According to DFT-r2SCAN, 4H-SiC (P6_3mc) has a theoretical direct gap E_g,dir of 3.789 eV. As measured, SiC (cubic, F-43m) has a smallest direct gap of 6.0 eV (300 K).

At the DFT-HSE06 level, Fr2CsK3Cl6 (C2/m) shows a theoretical direct gap E_g,dir of 5.914 eV.

At the HISS level, BeCa3O4 (I-42m) shows a theoretical direct gap E_g,dir of 6.333 eV.

According to LC-ωPBE+SOC, K3Li3P2 (R-3m) has a theoretical direct gap E_g,dir of 6.411 eV.

At the r2SCAN0 level, Al5As3Sb2 (Imm2) (+3% biaxial strain in the (001) plane) shows a theoretical direct gap E_g,dir of 2.326 eV.

According to DFT-HSE06, MgZrIrTl (F-43m) has a theoretical direct gap E_g,dir of 1.618 eV.

According to PBEsol+D3(BJ), MgZnTe2 (P-4m2) (+2.4% uniaxial strain along [001]) has a theoretical direct gap E_g,dir of 1.639 eV.

According to DSH, Mg3CdHg2Se6 (C2/m) has a theoretical direct gap E_g,dir of 2.546 eV.

At the DFT (LDA) level, ZrTiGe2O8 (C222) shows a theoretical direct gap E_g,dir of 2.707 eV.

According to DD-PBE0, litharge (PbO) (+3% uniaxial strain along [001], other dimensions held) has a theoretical direct gap E_g,dir of 3.161 eV. Experiment gives unstrained PbO (P4/nmm) a smallest direct gap of 2.84 eV (300 K, optical absorption).

At the DSH+SOC level, Cu2Ga2STe3 (C2) shows a theoretical direct gap E_g,dir of 1.614 eV.

According to mTASK, YAsS2 (Cm) has a theoretical direct gap E_g,dir of 1.970 eV.

According to r2SCAN50, rock-salt ZnO (Fm-3m) (+1% uniaxial strain along [001], other dimensions held) has a theoretical direct gap E_g,dir of 7.717 eV, a total energy per atom referenced to zero strain of 0.869 meV/atom and a uniaxial stress (+ tensile, − compressive) of 2.907 GPa. Experiment gives unstrained ZnO (adamantine, P63mc) a band gap of 3.3 eV (300 K).

According to RS-DDH+SOC, Ca2PbBr6 (C2/m) has a theoretical direct gap E_g,dir of 4.639 eV.

According to DD-r2SCANH+SOC, TlLiZn3O4 (Cm) (on the lattice of TlLiCd3O4) (remark: doubtful: a control may not isolate what it is meant to, or may not be quite as described) has a theoretical direct gap E_g,dir of 3.734 eV.

At the TPSSh level, HgAlSbTe (R3m) shows a theoretical direct gap E_g,dir of 0.831 eV.

According to B1WC, InSb (at 2 GPa) has a theoretical direct gap E_g,dir of 0.586 eV. Measurements on InSb (zincblende, F-43m) at ambient pressure find a band gap of 0.18 eV (298 K).

At the vdW-DF3-opt2 level, BaTiNb2O8 (P-3m1) (+3% uniaxial strain along [11-20], other dimensions held) shows a theoretical direct gap E_g,dir of 2.925 eV.

According to optB88-vdW, Rb2GeF6 (Fm-3m) (on the lattice of Cs2GeF6) has a theoretical direct gap E_g,dir of 5.977 eV.

At the HSE06+D3(BJ) level, PtSSe (C2/m) (-1.2% biaxial strain in the (100) plane) shows a theoretical direct gap E_g,dir of 1.579 eV, a total energy per atom referenced to zero strain of 3.944 meV/atom and a direction-averaged in-plane stress σ_ip (positive for tension) of -2.654 GPa.

According to DFT-HSE06, BaBiO2Br (I4mm) (on the lattice of BaBiO2I) has a theoretical direct gap E_g,dir of 3.432 eV.

According to DFT-HSE06, KIn4I5 (I4/m) has a theoretical direct gap E_g,dir of 2.240 eV and a hole effective mass m_h* harmonically averaged over directions of 0.469 m0.

According to MS-PBEl, Na4CaSb2 (R-3m) has a theoretical direct gap E_g,dir of 1.094 eV.

According to evGW@r2SCAN, PtO2F2 (P-1) has a theoretical direct gap E_g,dir of 3.747 eV.

According to ωB97X, ZnSiN2 (R3m) (-0.5% biaxial strain in the (10-10) plane) has a theoretical direct gap E_g,dir of 7.310 eV.

According to DFT-HSE06, SeO2 (P2_12_12_1) has a theoretical direct gap E_g,dir of 4.634 eV.

At the mBJ level, Mg3Cd2O5 (I4/mmm) shows a theoretical direct gap E_g,dir of 3.178 eV.

At the TASK level, SiO2 (I4_1/amd) shows a theoretical direct gap E_g,dir of 9.598 eV. In experiments on SiO2 (P42/mnm), the optical gap is 8.75 eV (single crystal, 290 K, optical absorption threshold).

According to rev-vdW-DF2, As2SSe2 (R-3m) (-2.25% biaxial strain in the (0001) plane, other dimensions held) has a theoretical direct gap E_g,dir of 0.379 eV.

According to LC-ωPBE, BaSrGe (F-43m) (on the lattice of BaSrSi) (remark: doubtful) has a theoretical direct gap E_g,dir of 4.552 eV.

At the TPSSh level, LiNbO3-type ZnTiO3 (R3c) shows a theoretical direct gap E_g,dir of 4.004 eV. Experiment gives ZnTiO3 (R-3) a band gap of 3.1 eV.

According to DFT (LDA), SbS2 (C2/m) has a theoretical direct gap E_g,dir of 0.631 eV.